Computed values

rSCAN predicts that intermetallic Au₃PdSn₄ (space group P3̄m1, No. 164) (remark: doubtful: it includes the strain energy of another functional's geometry) has a heat of formation of -0.23 eV/atom.
MS2 predicts that Ba₂OFCl (space group Cmme, No. 67) has a me* of 0.53 mₑ.
SevenNet-l3i5+D3(BJ) (machine-learned potential) gives 2H-tungsten disulphide (space group P6₃/mmc, No. 194) (-2.25% uniaxial strain along [11-20]) a volume per atom of 17.4 A^3/atom. In the lab, unstrained WS2 (P63/mmc) shows a volume of 17.68 Å³/atom (diffraction).
DFT-PBEsol gives Ge₂Pb₉C (space group P3m1, No. 156) a mass per unit volume of 8.266 g/cm³, an average nearest-neighbor distance of 2.693 Å, a length of lattice vector a of 4.486 Å, a length of lattice vector c of 23.31 Å and an average distance from the Pb site to its first coordination shell of 2.859 Å.
SevenNet-l3i5 (machine-learned potential) gives ruthenium cobalt nickel silicide (RuCo₂NiSi₈) (space group P2/m, No. 10) (remark: without LO-TO splitting) a highest phonon wavenumber at q = 0 (without LO–TO splitting) of 374 cm-1.
PET-MAD-S 1.6 (machine-learned potential) predicts that magnesium tungsten oxide (space group I4₁/amd, No. 141) has a frequency of the lowest Γ-point optical mode (negative values denote imaginary frequencies) of -44.46 cm-1.
MACE-MPA-0 (machine-learned potential) gives HgSnCO (space group R3m, No. 160) (+5.4% shear strain between [1-100] and [0001]) a frequency of the lowest Γ-point optical mode (negative values denote imaginary frequencies) of 35.16 cm-1.
DFT-PBE predicts that ordered Sn₀.₂₅Ge₀.₃₇₅Si₀.₃₇₅ (space group Cm, No. 8) (+0.5% uniaxial strain along [100]) has a calculated bandgap of 0.00 eV.